Computed values

r²SCAN gives NaTa3N5 [Cmcm] a magnetization M of 0.00 μ_B/atom. r²SCAN+rVV10 predicts that AlSbO₄ [I4₁md, #109] has a magnetization M of 0.00 μ_B/atom. r²SCAN+U gives Cs2Co3O6 [P1] a max. atomic moment of 2.86 μB, a magnetization of 0.00 T and a magnetic energy difference ΔE = E_other − E_FM (lowest-energy other order) of -306 meV per magnetic atom. r²SCAN gives ThMgAl [Imma, #74] a volume per atom of 23.6 A^3/atom. r²SCAN predicts that LuRuCdH6 [F-43m] has a H s-projected DOS at the Fermi energy of 0.077 per eV per atom of any kind. r²SCAN+rVV10 gives Rb₂AgNbS₄ [Fddd, #70] a volume per atom of 28.9 A^3/atom. Experiment gives Rb2AgNbS4 (Fddd) a volume of 29.60 Å³/atom (diffraction). r²SCAN predicts that Cs₂KPd₃Tl₄ [R3m, #160] has a magnetization M of 0.00 μ_B/atom. HSE06 gives BaSO3 [P21/m] a calculated electronic band gap of 5.84 eV. HSE06 predicts that NaSr₂IO₆ [P2₁/c, #14] has a calculated direct band gap of 4.97 eV, a bandgap calculated with spin–orbit coupling (SOC) of 4.84 eV, a D_calc of 5.09 g/cm³ and an energy above the convex hull of competing phases of -54 meV per atom. r²SCAN predicts that NaAl(CO₃)₂ [R-3c, #167] has a volume per atom of 9.8 A^3/atom. HSE06 predicts that Cs₃Sb₂I₉ [P-3m1, #164] has a calculated electronic band gap of 1.83 eV. When it is measured, the band gap is 2.05 eV (layered perovskite). r²SCAN+rVV10 gives BiGeTaO₆ [C2, #5] a magnetization M of 0.00 μ_B/atom. r²SCAN predicts that MgNi₂Bi [Fm-3m, #225] has a formation energy of 0.05 eV/atom. r²SCAN predicts that Ru₃P [I-4, #82] has a calculated electronic band gap of 0.00 eV. r²SCAN predicts that beta-Fe₄Se₅ has a formation energy of -0.43 eV/atom. HSE06 predicts that Li3RuO3 [P1] has a calculated electronic band gap of 1.81 eV. GGA-PBE gives Ti₅CuSn₃ [P6₃/mcm, #193] a magnetization M of 0.00 μ_B/atom. r²SCAN gives ZnMnSe₂ [P3m1, #156] a max. atomic moment of 4.24 μB, a magnetization of 0.00 T and a magnetic energy difference ΔE = E_other − E_FM (lowest-energy other order) of -94 meV per magnetic atom. GGA-PBE predicts that Y2Pt2Sn [P4/mbm] has a magnetization M of 0.00 μ_B/atom. r²SCAN gives Cs₂AgF₅ [F222, #22] a calculated electronic band gap of 0.80 eV. r²SCAN+U gives Cu4VCl7 [F-43m] a volume per atom of 23.2 A^3/atom. r²SCAN+rVV10 predicts that ThRuP [P6₃/mmc, #194] has a formation energy of -1.12 eV/atom. r²SCAN predicts that Sr₂La₂CoN₄ [I4/mmm, #139] has a formation energy of -1.05 eV/atom. GGA-PBE gives V3P [Pm-3n] a K_0 of 212 GPa. HSE06 predicts that LiAlP₂O₇ [P2₁, #4] has a formation energy of -2.60 eV/atom. a learned potential, harmonic, on a structure that the potential relaxed and DFT didn't gives Mg₂B₃H₁₃ [Cc, #9] a lowest Γ-point optical phonon frequency from a machine-learned potential (negative if imaginary) of 36 1/cm, a highest Γ-point phonon frequency without LO-TO splitting (machine-learning potential) of 2485 1/cm, a lowest vibrational wavenumber among modes that double the unit cell (machine-learned force field, negative when imaginary) of 23 1/cm, an upper limit of the phonon spectrum predicted by an ML potential of 2490 1/cm, a ⟨ω_ph⟩ (ML potential) of 1080 1/cm and an upper-to-lower edge frequency ratio of the lowest phonon band gap (machine-learning potential, 1 if no gap) of 1.26. GGA-PBE gives LaFeO₄ [Cmc2₁, #36] a volume per atom of 12.1 A^3/atom. GGA-PBE predicts that stannite-type Cu₂HgGeS₄ has a magnetization M of 0.00 μ_B/atom. r²SCAN, of the electrons alone, at long wavelengths gives Ba₂HfO₄ [I4/mmm, #139] a real part of the refractive index of 2.018 and a refractive index anisotropy (Δn) of 0.026. HSE06 predicts that Mg₂ZnN₂ [P4₂/nmc, #137] has a calculated electronic band gap of 1.53 eV. r²SCAN+rVV10 gives MgMn₃Te₄ [Pmma, #51] a formation energy of -0.66 eV/atom. r²SCAN predicts that L12 ScPd₃ has a volume per atom of 15.7 A^3/atom. Measurements on it find a volume of 15.63 Å³/atom (diffraction).